Simulation summary

Ag2ScNaCl6 [R3], at p = 6 GPa
functional: DD-RSH-CAM
theoretical band gap: 6.14 eV

Cu4Co3Ta3 [P3m1]
functional: r²SCAN
volume: 13.8 Å³ per atom

ordered Ga0.4Al0.6P [Cm], uniaxial strain ε = +0.75% along [100]
functional: r²SCAN
longest distance from Al to its first shell of neighbours: 2.376 Å
mean transverse strain: -0.149 %

SrHOF [P63mc], strained +4.5% in shear between [1-100] and [11-20]
functional: r²SCAN
remark: doubtful: two programs disagree under PBEsol
hole mass (harmonic mean over directions): 5.116 m_e

Zr6SiAs2 [P-62m]
functional: LDA
density of states within about 0.2 eV of the Fermi level: 0.365 states/eV per atom

bismuth selenide (Bi2Se3) [C2/m], at p = 3 GPa
functional: HSE06+D3
volume: 26.1 Å³ per atom
measured: Bi2Se3 (R-3m) at ambient pressure: volume 28.38 Å³/atom (diffraction)

In6NiCo [P4/mmm]
functional: HSE06
magnetic moment: 0.19 μB per atom

Ag2InGaSeTe3 [P1], P1 order with 67% unlike pairs
functional: r²SCAN
lattice constant a: 6.320 Å
lattice constant b: 6.376 Å
lattice constant c: 7.543 Å
density: 5.811 g/cm³
mean distance to the nearest neighbour: 2.599 Å